Simulation summary

r2SCAN+rVV10 gives RhSbS [Pmn21] a cell volume per atom of 19.1 Å^3/atom.

r²SCAN gives tetragonal Mg₄PrLa [#129] a cell volume per atom of 27.6 Å^3/atom.

r2SCAN+rVV10 predicts that perovskite-type Rh₃LaB has a cell volume per atom of 15.3 Å^3/atom. In the lab, it shows a volume of 15.27 Å³/atom (diffraction).

r²SCAN predicts that V3GaN [Cmcm] has a cell volume per atom of 11.8 Å^3/atom.

r²SCAN predicts that CrB-type CaSi [Cmcm] has a cell volume per atom of 23.7 Å^3/atom. As measured, CaSi (Cmcm) has a volume of 24.22 Å³/atom (diffraction).

r2SCAN+rVV10 gives monoclinic AuTe₂I [#14] a cell volume per atom of 33.1 Å^3/atom. Measurements on AuTe2I (Pmma) find a volume of 30.24 Å³/atom (diffraction).

r²SCAN gives orthorhombic NiYSi [#62] a cell volume per atom of 17.0 Å^3/atom.

r²SCAN gives monoclinic RhLa₂Si₂ [#12] a cell volume per atom of 23.0 Å^3/atom.

r2SCAN+rVV10 predicts that orthorhombic Li₂SiTe₃ [#36] has a cell volume per atom of 29.4 Å^3/atom.

r²SCAN gives rhombohedral HfInS₂ [#166] a cell volume per atom of 24.6 Å^3/atom.

r2SCAN+rVV10 predicts that tetragonal ZnPbNa₂O₄ [#82] has a cell volume per atom of 14.1 Å^3/atom.

r²SCAN predicts that Hf3Te2 [I4/mmm] has a cell volume per atom of 25.7 Å^3/atom.

r²SCAN predicts that α-Ir₂CeSi₂ has a cell volume per atom of 17.0 Å^3/atom. Measurements on it find a volume of 17.00 Å³/atom (diffraction).

r2SCAN+rVV10 predicts that Sr3SnSe4 [I-43m] has a cell volume per atom of 29.7 Å^3/atom.

r²SCAN gives CuIrO2 [P63/mmc] a cell volume per atom of 12.2 Å^3/atom.

HSE06+D3 predicts that stolzite (lead tungstate) has a cell volume per atom of 14.7 Å^3/atom. In the lab, PbWO4 (I41/a) shows a volume of 15.28 Å³/atom (diffraction).

r²SCAN gives CaLa2PtGe2 [C2/m] a cell volume per atom of 26.1 Å^3/atom.

optB86b-vdW predicts that rhombohedral PtPbF₆ [#148] has a cell volume per atom of 13.3 Å^3/atom.

r²SCAN predicts that hexagonal Tl₅Pt₃Rb₂ [#191] has a cell volume per atom of 39.2 Å^3/atom.

GGA-PBE predicts that tetragonal Al₂Ag₂Ba [#139] has a cell volume per atom of 24.3 Å^3/atom.

r2SCAN+rVV10 predicts that 1T-platinum diselenide [#164] has a cell volume per atom of 21.2 Å^3/atom. Experiment gives it a volume of 20.18 Å³/atom (diffraction).

r2SCAN+rVV10 predicts that monoclinic cadmium tellurate [#13] has a cell volume per atom of 12.6 Å^3/atom.

r2SCAN+rVV10 gives tetragonal Cu₂ThSi₂ [#139] a cell volume per atom of 16.4 Å^3/atom.

r²SCAN gives ZrSiTe [I4/mmm] a cell volume per atom of 23.7 Å^3/atom. Measurements on ZrSiTe (P4/nmm) find a volume of 21.66 Å³/atom (295 K, diffraction).

r²SCAN gives orthorhombic NiBaAs [#64] a cell volume per atom of 24.4 Å^3/atom.

r²SCAN predicts that trigonal Zn₈Cu₂S₉ [#156] has a cell volume per atom of 19.0 Å^3/atom.

r²SCAN predicts that Mg2Zr5N8 [Immm] has a cell volume per atom of 14.0 Å^3/atom.

r²SCAN predicts that tetragonal Pd₂SrAs₂ [#139] has a cell volume per atom of 19.9 Å^3/atom.

r²SCAN gives NiAs-type SnCu a cell volume per atom of 18.6 Å^3/atom. Experimentally, it has a volume of 19.33 Å³/atom (diffraction).

r2SCAN+rVV10 gives hexagonal Pb₅Pd₃Cs [#191] (nonmagnetic calculation) a cell volume per atom of 28.0 Å^3/atom.

GGA-PBE predicts that BaCe4Rh5 [Cmcm] has a cell volume per atom of 24.0 Å^3/atom.

GGA-PBE predicts that orthorhombic Au₇Rb₃ [#65] has a cell volume per atom of 28.6 Å^3/atom. Experimentally, Au7Rb3 (Cmmm) has a volume of 26.86 Å³/atom (diffraction).